compound  symmetry  case  method  result  lab value
γ-TiAl  P4/mmm  -2.4% biaxial strain in the (100) plane  PBEsol  c-axis lattice parameter 3.944 angstrom; mass density 4.050 g/cm^3; mean nearest-neighbour distance 2.726 angstrom; smallest first-neighbour distance of titanium 2.726 angstrom; first-shell Ti bond distance (max.) 2.854 angstrom; strain perpendicular to the (100) plane 2.175 %  TiAl (tetragonal P4/mmm): a = 2.826, c = 4.074 Å (phase in multiphase Dy-doped Ti-Al alloy, XRD Rietveld refinement); unstrained TiAl (γ, tetragonal, P4/mmm): density = 3.84 g/cm³
TlGaSeTe  P$\bar{6}$m2  -  PBE+D3(BJ)  unit-cell parameter a 4.126 angstrom; c-axis lattice parameter 16.39 angstrom; mass density 6.610 g/cm^3; mean nearest-neighbour distance 2.650 angstrom; smallest first-neighbour distance of thallium 2.727 angstrom; first-shell Tl bond distance (max.) 2.856 angstrom  -
PtAl2  P-3m1  -  PET-OMat-S (machine-learned potential)  enthalpy of formation -0.56 eV per atom  PtAl2 (Fm-3m): formation enthalpy = -0.8706 eV/atom (quoted from the de Boer and Pretorius compilations)
BiSb$_3$SeTe$_5$  Cm  biaxially strained by -2% in the (001) plane  HSE03  calculated VBM–CBM gap 0.42 eV  -